Calculated properties

HSE06+D3 gives alpha-FeP₄ a theoretical smallest direct band-gap energy Eg,dir of 2.17 eV. As measured, FeP4 (P21/c) has a band gap of 0.32 eV (monoclinic, 300 K, thermal gap, twice the resistivity activation energy, resistivity vs temperature). r2SCANh gives 3R-AgGaO₂ a theoretical smallest direct band-gap energy Eg,dir of 3.23 eV. In experiments on AgGaO2 (Pna21), the band gap is 2.19 eV (powder). MS2 predicts that PbFeO(BO₃) in Pnma, no. 62 has a theoretical smallest direct band-gap energy Eg,dir of 1.82 eV. r2SCAN+D4 predicts that EuCdGeS₄ in Ama2, no. 40 has a theoretical smallest direct band-gap energy Eg,dir of 0.41 eV. Experimentally, it has a band gap of 2.5 eV (orthorhombic). rVV10 predicts that LiSrBO3 in P21/c has a theoretical smallest direct band-gap energy Eg,dir of 4.46 eV. HLE17 predicts that marcasite-type RuAs₂ (on the r2SCAN structure) has a theoretical smallest direct band-gap energy Eg,dir of 0.84 eV. HSE06+D3 predicts that rock-salt EuS in Fm-3m has a theoretical smallest direct band-gap energy Eg,dir of 0.67 eV. MS2 gives LiOH in P4/nmm, no. 129 a theoretical smallest direct band-gap energy Eg,dir of 4.55 eV.